Computed values

Formula; Space group; System; Method; Remark; Result; experiment
NbV5CoRh intermetallic; Pmm2, No. 25; -; PET-OMat-S (machine-learned potential); -; "polycrystalline shear modulus in the Voigt-Reuss-Hill approximation 89.80 GPa; Hill-averaged Young's modulus 234.8 GPa; highest phonon frequency at q = 0 for the cell used in the calculation 350.7 cm⁻¹; formation energy referenced to the Pm-3 phases of Nb6CoRh and V6CoRh 42.13 meV/atom; Poisson's ratio (Voigt–Reuss–Hill average) 0.307; longitudinal sound velocity vl (polycrystalline) 6.487 km/s"; -
AgZn7Ga4 intermetallic; P-3m1, No. 164; neutral Ga vacancy (site 2 of 2), pure-element reservoirs, 48-atom supercell; HSE06; doubtful: it includes the strain energy of another functional's geometry; E_form 0.22 eV; -
Ru2FeAl; R-3m; -; PBEsol; -; "D(E) averaged from about 0.4 eV below to about 0.4 eV above EF 0.705 states/eV per atom; max. atomic spin moment ms 2.741 μ_B"; -
Hf5IrNi2; Fmmm; -; r²SCAN; -; D(E) averaged from about 0.4 eV below to about 0.4 eV above EF 0.923 states/eV per atom; -
TaMo3 intermetallic; P-1, No. 2; -; PBEsol; -; D(E) averaged from about 0.4 eV below to about 0.4 eV above EF 0.496 states/eV per atom; -
zinc aluminum selenide Zn3Al2Se6; R3, No. 146; -; r²SCAN; -; "cell length a 6.871 Å; length of lattice vector c 19.32 Å"; -
ordered In0.25Ga0.75Se0.75S0.25; Pm, No. 6; atomically thin sheet, N = 2 layers; r²SCAN+D3(BJ); -; electron band mass 0.18 m0; -
ordered YbNi2As0.5P1.5; Amm2, No. 38; -; PBEsol; doubtful: it relaxed to a cell whose proportions differ from the given one's by over 8%; V/N 13.9 Å³ per atom; -
WGdO4Cl; C2/m, No. 12; substitutional Te impurity at the Cl site, substituted fraction x = 1/4; PBEsol; -; "cell length a 10.56 Å; b-axis lattice constant 7.266 Å; length of lattice vector c 6.808 Å; average distance from the dopant site to its 2 nearest neighbors 3.158 Å; relative change in volume per atom 0.883 %"; -
CoPt3; Pm-3m; V substituting for Co, 1 in 8; r²SCAN; doubtful: it includes the strain energy of another functional's geometry; substitutional energy -1.65 eV; -
ScPd2AgGa2; P-3m1; (10-10) surface, 7.6 Å film; r²SCAN; -; "avg. NN distance rNN 2.556 Å; slab thickness between the outermost nuclei 6.373 Å; shortest interatomic distance 2.416 Å"; -
SnWS2Se2; Cm, No. 8; atomically thin sheet, N = 3 layers; HSE06; -; computed band gap 0.00 eV; -
SrAgBiSe3; P21/m; (010) surface, 6.3 Å film; rev-vdW-DF2; -; computed smallest valence-to-conduction band gap at the same k-point 0.995 eV; -
wurtzite gallium arsenide; -; substitutional W impurity at the Ga site, substituted fraction x = 1/24; HSE06; doubtful: the k-mesh, or the interpolation on it, may be too coarse; "computed widest band gap in the vicinity of the Fermi level 1.140 eV; M_tot per cell 3 μ_B; max. atomic spin moment ms 1.661 μ_B"; undoped GaAs (F-43m): band gap = 1.42 eV (300 K)
Sn3WS5Se3; Cm, No. 8; substitutional P impurity at the S site (site 1 of 3), substituted fraction x = 1/10; r²SCAN; -; D(E) averaged from about 0.4 eV below to about 0.4 eV above EF 0.314 states/eV per atom; -
niobium telluride Nb2Te; P4/nmm, No. 129; atomically thin sheet, layer number N = 1; HSE06+D3(BJ); doubtful: it includes the strain energy of another functional's geometry; formation energy per atom -0.20 eV per atom; -
calcium platinum silicide CaPtSi; P2_1/c, No. 14; (0 1 0) facet, film thickness 5.7 Å; r²SCAN; -; computed band gap 0.00 eV; -
ilmenite-type calcium stannate; -; -; LDA; -; computed band gap 3.13 eV; band gap = 4.4 eV (powder, optical absorption)
nickel orthosilicate spinel; -; substitutional Cu impurity at the Si site, substituted fraction x = 1/4; PBEsol; doubtful; computed E_LUMO − E_HOMO 0.000 eV; -
MgNi2AuN; P4/mmm; Co substituting for Mg, 1 in 6; r²SCAN; -; "D(E) averaged from about 0.4 eV below to about 0.4 eV above EF 0.594 states/eV per atom; DOS spin polarization near EF -7.81 %; M_tot per cell 2.41 μ_B; max. atomic spin moment ms 1.676 μ_B"; -
Ta2CrRu intermetallic; Fm-3m, No. 225; substitutional Au impurity at the Ru site, substituted fraction x = 1/8; HSE06; -; D(E) averaged from about 0.4 eV below to about 0.4 eV above EF 0.289 states/eV per atom; -
cubic BaFeO3; Pm-3m; -; r²SCAN; doubtful; DOS spin polarization near EF 32.26 %; -
monoclinic Cu2SiS3; Cc; Mo substituting for Si, 1 in 6; PBEsol; -; "M_tot per cell 2 μ_B; max. atomic spin moment ms 1.008 μ_B"; -
Ti3NiAgAl intermetallic; I4/mmm, No. 139; -; GAM; doubtful: it includes the strain energy of another functional's geometry; formation energy referenced to the P4/mmm phases of Ti3Ni2Al and Ti3Ag2Al 77.62 meV/atom; -